DFT results

We ran harmonic phonons in HSE06 (with PBEsol+U's Born charges) on Ca$_2$GeVO$_6$ (space group P2$_1$/c) (element: V) and found that its wavenumber of the lowest-lying q = 0 optical phonon at the HSE06 level (negative for an unstable mode) is 124 1/cm, its highest zone-centre mode wavenumber from HSE06 neglecting LO/TO splitting is 830 1/cm, its phonon ω$_{min}$ over cell-doubling q (HSE06, < 0 if imaginary) is 91 1/cm, its HSE06 most negative phonon frequency (0 if no imaginary modes) is 0 1/cm, its highest HSE06 phonon frequency is 830 1/cm and its average vibrational frequency calculated with the HSE06 hybrid functional is 362 1/cm.
We ran harmonic phonons in HSE06 (as a correction to r2SCAN's) on YVO$_4$ (space group I4$_1$/amd) (element: O) and found that its wavenumber of the lowest-lying q = 0 optical phonon at the HSE06 level (negative for an unstable mode) is 105 1/cm, its highest zone-centre mode wavenumber from HSE06 neglecting LO/TO splitting is 938 1/cm, its phonon ω$_{min}$ over cell-doubling q (HSE06, < 0 if imaginary) is 65 1/cm, its HSE06 most negative phonon frequency (0 if no imaginary modes) is 0 1/cm, its highest HSE06 phonon frequency is 987 1/cm and its average vibrational frequency calculated with the HSE06 hybrid functional is 395 1/cm. Experiment gives YVO4 (I41/amd) a highest zone-centre phonon of 891 cm⁻¹ (powder, FT-Raman).